Calculated properties

MACE-MPA-0 (machine-learned potential) run on Ge1 Mg2 O4 [Imma], at 12 GPa finished: cell volume per atom = 10 Å³ per atom; vs expt.: Ge1 Mg2 O4 (Fd-3m) at ambient pressure: volume = 10.01 Å³/atom (diffraction)
SevenNet-0 (machine-learned potential) run on Pt8 Sc1 [I4/mmm] finished: cell volume per atom = 16 Å³ per atom
OFR2 run on Ni1 Ta1 Ti2 [P4/mmm] finished: cell volume per atom = 15 Å³ per atom
AM05 run on Ag2 Ba1 Hf1 S4 [I222] finished: cell volume per atom = 24 Å³ per atom
DFT-LDA run on Ag1 Na1 Rb2 Se4 Ti1 [C222] finished: cell volume per atom = 29 Å³ per atom
PET-OMat-S+D3(BJ) (machine-learned potential) run on Al1 Rb1 Si1 [P63/mmc] finished: cell volume per atom = 30 Å³ per atom
PET-OMat-S (machine-learned potential) run on Ge1 Ru3 Si1 Zn1 [I4/mmm] finished: cell volume per atom = 13 Å³ per atom
DFT (PBEsol) run on Al1 B2 N3 [I-4m2], +2.25% biaxial strain in the (110) plane finished: cell volume per atom = 7 Å³ per atom
EAM (force field) run on full-Heusler TaFe2Al finished: cell volume per atom = 14 Å³ per atom
DFT (PBEsol) run on Pd2CuSn4 [R-3m], at 1 GPa finished: cell volume per atom = 20 Å³ per atom
r2SCAN meta-GGA run on NbTiC2 [P4/mmm] finished: cell volume per atom = 11 Å³ per atom
DFT (PBEsol) run on Ni1 Y1 Zr2 [P4mm] finished: cell volume per atom = 21 Å³ per atom
PBEsol+D3 run on Al2 As3 B1 [P3m1], +2% biaxial strain in the (0001) plane finished: cell volume per atom = 20 Å³ per atom
r2SCAN+SOC run on ordered Sr0.5Ca0.5Cl2 [Cmmm] finished: cell volume per atom = 31 Å³ per atom
HSE06 hybrid DFT run on Cd3HgSe4 [Pm-3m] finished: cell volume per atom = 23 Å³ per atom
PET-OMat-S (machine-learned potential) run on Cu1 Ni1 Sn4 [R-3m] finished: cell volume per atom = 22 Å³ per atom
PET-OMAD-S (machine-learned potential) run on Bi1 Ca4 I1 S2 [I4/mmm] finished: cell volume per atom = 28 Å³ per atom
DFT-LDA run on In2 Mg1 Se4 [I-42m] finished: cell volume per atom = 27 Å³ per atom
SCAN run on Pt1 S1 Sn1 [Pca21] finished: cell volume per atom = 19 Å³ per atom
SOGGA11 run on ordered Cd0.5Hg0.5S [Pmc21] finished: cell volume per atom = 28 Å³ per atom
DFT-LDA run on stannite Cu2ZnSnS4 finished: cell volume per atom = 19 Å³ per atom; vs expt.: Cu2ZnSnS4 (I-4): volume = 20.02 Å³/atom (293 K, diffraction)
HSE06 hybrid DFT run on As1 Cd1 Lu1 S1 [R3m] finished: cell volume per atom = 29 Å³ per atom
r2SCAN meta-GGA run on Mo1 O8 Si1 Y2 [I-4] finished: cell volume per atom = 12 Å³ per atom
rigid-ion Morse (force field) run on ilmenite-type CaSnO3 finished: cell volume per atom = 13 Å³ per atom; vs expt.: volume = 13.29 Å³/atom (diffraction)